We ran r2SCAN on orthorhombic MnAg2Cs2Te4 (No. 21) and found that its largest local moment is 3.93 μ_B, its magnetic polarization J is 0.11 T, its magnitude of the spin polarization at the Fermi level is 89 % and its energetic preference for ferromagnetism over the lowest-lying alternative ordering is 40 meV per magnetic atom.

We ran r2SCAN+U on orthorhombic CrTl2NaO4 (No. 44) and found that its largest local moment is 0.79 μ_B, its magnetic polarization J is 0.07 T and its energetic preference for ferromagnetism over the lowest-lying alternative ordering is 0.0 meV per magnetic atom.

When trigonal Ga2Co6Se7S2 (No. 157) is calculated with r2SCAN, the largest local moment is 2.27 μ_B, the magnetic polarization J is 0.00 T and the energetic preference for ferromagnetism over the lowest-lying alternative ordering is -175 meV per magnetic atom.

We ran r2SCAN on Gd2Ni5Cu8Al4 (C2/m) and found that its largest local moment is 7.08 μ_B, its magnetic polarization J is 0.66 T, its magnitude of the spin polarization at the Fermi level is 20 % and its energetic preference for ferromagnetism over the lowest-lying alternative ordering is 2 meV per magnetic atom.

When cubic AlCuGd2 (No. 225) is calculated with PBE, the largest local moment is 7.07 μ_B, the magnetic polarization J is 1.83 T, the magnitude of the spin polarization at the Fermi level is 16 % and the energetic preference for ferromagnetism over the lowest-lying alternative ordering is 12 meV per magnetic atom.

When tetragonal AgLi2GeO4 (No. 129) is calculated with r2SCAN, the largest local moment is 0.39 μ_B, the magnetic polarization J is 0.00 T, the magnitude of the spin polarization at the Fermi level is 0.0 % and the energetic preference for ferromagnetism over the lowest-lying alternative ordering is -18 meV per magnetic atom.

We ran r2SCAN+rVV10 on orthorhombic Fe2BaOSe2 (No. 59) and found that its largest local moment is 2.90 μ_B, its magnetic polarization J is 0.00 T and its energetic preference for ferromagnetism over the lowest-lying alternative ordering is -99 meV per magnetic atom. In the lab, it shows an ordered moment of 3.39 μB (for Fe, 2 K, neutron powder diffraction).

When inverse spinel Ga2FeO4 (No. 74) is calculated with r2SCAN+rVV10, the largest local moment is 3.39 μ_B, the magnetic polarization J is 0.00 T, the magnitude of the spin polarization at the Fermi level is 0.0 % and the energetic preference for ferromagnetism over the lowest-lying alternative ordering is -28 meV per magnetic atom.

We ran r2SCAN+U+rVV10 on monoclinic Ga2MnI8 (No. 12) and found that its largest local moment is 4.62 μ_B, its magnetic polarization J is 0.00 T and its energetic preference for ferromagnetism over the lowest-lying alternative ordering is -1 meV per magnetic atom.

We ran r2SCAN on orthorhombic Rh2NiLi (No. 44) and found that its largest local moment is 0.71 μ_B, its magnetic polarization J is 0.00 T, its magnitude of the spin polarization at the Fermi level is 0.0 % and its energetic preference for ferromagnetism over the lowest-lying alternative ordering is -14 meV per magnetic atom.

When orthorhombic CoNpB4 (No. 55) is calculated with PBEsol (remark: the magnetic order is undecided), the largest local moment is 2.45 μ_B, the magnetic polarization J is 0.63 T and the magnitude of the spin polarization at the Fermi level is 62 %.

We ran r2SCAN on KTiS2 (R-3m) (remark: the magnetic order is undecided) and found that its largest local moment is 0.78 μ_B, its magnetic polarization J is 0.00 T, its magnitude of the spin polarization at the Fermi level is 0.0 % and its energetic preference for ferromagnetism over the lowest-lying alternative ordering is -1 meV per magnetic atom.

When triclinic V2KSe4 (No. 2) is calculated with PBE, the largest local moment is 1.43 μ_B, the magnetic polarization J is 0.00 T and the energetic preference for ferromagnetism over the lowest-lying alternative ordering is 0.0 meV per magnetic atom.

We ran r2SCAN+rVV10 on trigonal MoTaTe2Se2 (No. 164) and found that its largest local moment is 0.39 μ_B, its magnetic polarization J is 0.06 T, its magnitude of the spin polarization at the Fermi level is 39 % and its energetic preference for ferromagnetism over the lowest-lying alternative ordering is 0.0 meV per magnetic atom.

When orthorhombic tungsten tetrafluoride (WF4) (No. 69) is calculated with r2SCAN+U+rVV10, the largest local moment is 0.87 μ_B, the magnetic polarization J is 0.00 T and the energetic preference for ferromagnetism over the lowest-lying alternative ordering is -63 meV per magnetic atom.

We ran r2SCAN+U on triclinic Cr5Mn2O12 (No. 2) and found that its largest local moment is 2.92 μ_B, its magnetic polarization J is 1.26 T and its energetic preference for ferromagnetism over the lowest-lying alternative ordering is 12 meV per magnetic atom.

When Sr2CoRuO6 (P-1) is calculated with r2SCAN, the largest local moment is 2.80 μ_B, the magnetic polarization J is 0.00 T and the energetic preference for ferromagnetism over the lowest-lying alternative ordering is -88 meV per magnetic atom.

When rhombohedral chromium trifluoride (CrF3) (No. 167) is calculated with r2SCAN+U, the largest local moment is 2.40 μ_B, the magnetic polarization J is 0.00 T and the energetic preference for ferromagnetism over the lowest-lying alternative ordering is -7.2 meV per magnetic atom. In the lab, CrF3 (R-3c) shows an ordered moment of 3 μB (rhombohedral VF3 type, for Cr, neutron diffraction).

We ran r2SCAN on perovskite CdVO3 (Pnma) and found that its largest local moment is 0.84 μ_B and its magnitude of the spin polarization at the Fermi level is 100 %.

We ran r2SCAN+rVV10 on tetragonal ytterbium oxychloride (YbOCl) (No. 129) (remark: the magnetic order is undecided) and found that its largest local moment is 0.91 μ_B, its magnetic polarization J is 0.00 T and its energetic preference for ferromagnetism over the lowest-lying alternative ordering is -1 meV per magnetic atom. In the lab, YbOCl (layered trigonal R-3m) shows a saturation moment per atom of 0.5333 μB (single crystal, in a saturating field, along c, 1.8 K, vibrating sample magnetometry).

We ran r2SCAN on K2LiCuF6 (Fm-3m) and found that its largest local moment is 1.22 μ_B, its magnetic polarization J is 0.00 T and its energetic preference for ferromagnetism over the lowest-lying alternative ordering is -6 meV per magnetic atom.

We ran r2SCAN on Sr2LaOsO6 (P21/c) and found that its largest local moment is 1.40 μ_B, its magnetic polarization J is 0.00 T and its energetic preference for ferromagnetism over the lowest-lying alternative ordering is -31.7 meV per magnetic atom.

We ran r2SCAN+U+rVV10 on orthorhombic VHgCl3 (No. 63) and found that its largest local moment is 1.75 μ_B, its magnetic polarization J is 0.00 T and its energetic preference for ferromagnetism over the lowest-lying alternative ordering is -12 meV per magnetic atom.

When MnSnF4 (Fdd2) is calculated with r2SCAN+U+rVV10, the largest local moment is 4.16 μ_B, the magnetic polarization J is 0.00 T and the energetic preference for ferromagnetism over the lowest-lying alternative ordering is -6 meV per magnetic atom.

We ran PBE on tetragonal Zn4Pt5Rh5Mn6 (No. 83) and found that its largest local moment is 3.47 μ_B, its magnetic polarization J is 0.00 T, its magnitude of the spin polarization at the Fermi level is 0.0 % and its energetic preference for ferromagnetism over the lowest-lying alternative ordering is -136 meV per magnetic atom.

When tetragonal TaCrSiO6 (No. 102) is calculated with r2SCAN+U, the largest local moment is 2.41 μ_B, the magnetic polarization J is 0.00 T and the energetic preference for ferromagnetism over the lowest-lying alternative ordering is -3 meV per magnetic atom.

When monoclinic Ni5O8 (No. 12) is calculated with r2SCAN, the largest local moment is 1.50 μ_B, the magnetic polarization J is 0.00 T and the energetic preference for ferromagnetism over the lowest-lying alternative ordering is -28.5 meV per magnetic atom.

When scheelite-type CrLuO4 is calculated with PBEsol, the largest local moment is 0.74 μ_B, the magnetic polarization J is 0.18 T, the magnitude of the spin polarization at the Fermi level is 100 % and the energetic preference for ferromagnetism over the lowest-lying alternative ordering is 13 meV per magnetic atom.

We ran r2SCAN+U on Cs2MnF3 (C2/m) and found that its largest local moment is 4.07 μ_B, its magnetic polarization J is 0.00 T and its energetic preference for ferromagnetism over the lowest-lying alternative ordering is -114 meV per magnetic atom.

We ran PBE on Mn2TiSi (Fm-3m) and found that its largest local moment is 1.14 μ_B, its magnetic polarization J is 0.48 T, its magnitude of the spin polarization at the Fermi level is 94 % and its energetic preference for ferromagnetism over the lowest-lying alternative ordering is 43 meV per magnetic atom.

When K4CuO4 (P-421c) is calculated with r2SCAN (remark: the magnetic order is undecided), the largest local moment is 1.04 μ_B, the magnetic polarization J is 0.22 T and the energetic preference for ferromagnetism over the lowest-lying alternative ordering is 0.0 meV per magnetic atom.

When rhombohedral Co7H (No. 148) is calculated with r2SCAN, the largest local moment is 1.99 μ_B, the magnetic polarization J is 1.91 T, the magnitude of the spin polarization at the Fermi level is 60 % and the energetic preference for ferromagnetism over the lowest-lying alternative ordering is 142 meV per magnetic atom.